DFT results

Q: What does GW (G₀W₀@r²SCAN) give for B substituting for O in MgO2 (Pa-3) (12.5% B)?
A: The calculated largest gap near E<sub>F</sub> is 2.895 eV and the calculated energy gap between occupied and unoccupied states is 2.895 eV.
In experiments on MgO2 (Pa-3), the optical gap is 4.41 eV (nanostructure, UV-Vis absorption).